1. KV4O10 in Cmcm: PBE+U spin moment of V 0.30 μB
2. cubanite (CuFe₂S₃) in Pnma: r²SCAN0 lattice constant a 6.289 Å, lattice constant b 11.231 Å, lattice constant c 6.545 Å; vs observed: a = 6.234, b = 11.12, c = 6.468 Å (diffraction, on the paper's own axes)
3. NbSe₃ in P2₁/m: vdW-DF3-opt2 bulk modulus 48 GPa
4. LiGaS₂ in Pna2₁: r²SCAN+rVV10 volume 20 Å³ per atom; vs observed: volume 19.90 Å³/atom (diffraction)
5. C15 ZrZn2 in Fd-3m: r²SCAN+D3 longitudinal speed of sound 5.41 km/s, transverse speed of sound 3.19 km/s, Debye temperature 416 K; vs observed: Debye temperature 327 K (cubic Laves, MgCu2 type, calorimetric, low-temperature heat capacity)
6. beta-Ti₃Au: RPBE formation energy -0.3 eV per atom
7. NiCr2O4 in Fd-3m: optB86b-vdW volume 10 Å³ per atom; vs observed: volume 10.24 Å³/atom (302 K, diffraction)
8. inverse spinel NiFe₂O₄ in Imma: r²SCAN+rVV10 volume 10 Å³ per atom
9. alpha-V₂O₅, at the r2SCAN+rVV10 geometry: hybrid DFT (HSE06) calculated band gap 3.3 eV; vs observed: band gap 2.34 eV
10. rock salt RbF in Fm-3m: vdW-DF-cx volume 23 Å³ per atom; vs observed: volume 22.43 Å³/atom (diffraction)
11. aluminate sodalite Ca₄Al₆WO₁₆ in I-43m: vdW-DF2 volume 16 Å³ per atom; vs observed: volume 14.85 Å³/atom (diffraction)
12. BaMgF₄ in Cmc2₁: r²SCANh bulk modulus 62 GPa; vs observed: bulk modulus 60.65 GPa (orthorhombic, 293 K, adiabatic, Hill average of measured single-crystal constants, ultrasonic pulse)